Crystal & Space group & Case & experiment & Functional & Remark & Result \\
\hline
GaAl5 & C2/m & (100) surface, 6.0 Å film & - & GGA-PBE & - & workfunction 4.63 eV \\
Mo₂Se₃Te & P3m1 & neutral missing Te atom (v_Te), 24-site supercell & Mo2Se3Te (alloy, P63/mmc): optical gap = 1.42 eV (1 layer, photoluminescence peak) & r²SCAN+rVV10 & - & computed largest eigenvalue gap in the neighborhood of the Fermi level 0.333 eV; computed energy separation between the highest filled and lowest empty states 0.333 eV \\
InAlAsSb & P3m1 & Pb-for-In substitution (Pb_In), 1 in every 9 substituted & - & HSEsol & - & net magnetic moment of the simulation cell (spin only) 1 μ_B; largest atomic spin magnetic moment 0.037 μ_B \\
D022 TaPd3 & I4/mmm & (100) surface, 5.9 Å film & - & GGA-PBE & - & surface energy γ 2.13 J m-2 \\
rutile molybdenum dioxide (001) & - & t_film = 5.4 Å & - & GGA-PBEsol & - & computed bandgap energy 0.00 eV \\
CuAl5 & Cmmm & (100) surface, 5.9 Å film & - & GGA-PBEsol & - & surface energy γ 1.16 J m-2 \\
AlSb & F-43m & (110) surface, 17.4 Å film & ionisation energy = 5.22 eV ((110) face) & WC & - & E_vac − E_VBM 4.87 eV \\
GeIn₂Te₄ & - & neutral missing Ge atom (v_Ge) in a sheet, 28-site supercell & - & DFT-LDA & - & workfunction 5.56 eV \\
rock-salt HfC & Fm-3m & neutral C vacancy, 32-atom cell, C-rich & - & GGA-PBEsol & - & formation enthalpy 1.40 eV \\
KAlTe2 & I4/mcm & Si substituting for Al, under -2% of biaxial strain in the (001) plane, 1 in 8 & - & GGA-PBEsol & - & a-axis length 8.335 Å; unit-cell parameter c 6.930 Å; average distance from the dopant site to its 4 nearest neighbors 2.663 Å; atomic volume change ΔΩ/Ω0 0.033 % \\
Al₃P₂As (100) & Imm2 & t_film = 3.9 Å & - & GGA-PBEsol & - & surface energy γ 0.76 J m-2 \\
Sr₂ZrTiO₆ (strontium zirconium titanium oxide) & P4mm & - & - & GGA-PBE & - & E_form -3.22 eV/atom \\
Si₄GeC₃ & Cmm2 & -3% biaxial strain in the (110) plane, indexed on the ordered cell & - & GGA-PBEsol & doubtful & mean density of states in a window of roughly ±0.4 eV centred on EF 0.133 states/eV per atom \\
Li₄Co₃OF₈ & Cm & Fe-for-Co substitution (Fe_Co) (site 2 of 3), 1 in every 9 substituted & - & HSE03 & doubtful & computed largest eigenvalue gap in the neighborhood of the Fermi level 2.281 eV \\
Al₂PAs & Cm & - & - & PET-OMat-S (machine-learned potential) & - & transverse elastic wave velocity in the polycrystal 3.776 km/s; Debye temperature from elastic constants 444.7 K \\
CaMg₄Hf intermetallic & P6̄m2 & - & - & MACE-MPA-0 (machine-learned potential) & - & elastic stiffness constant C44 2.00 GPa \\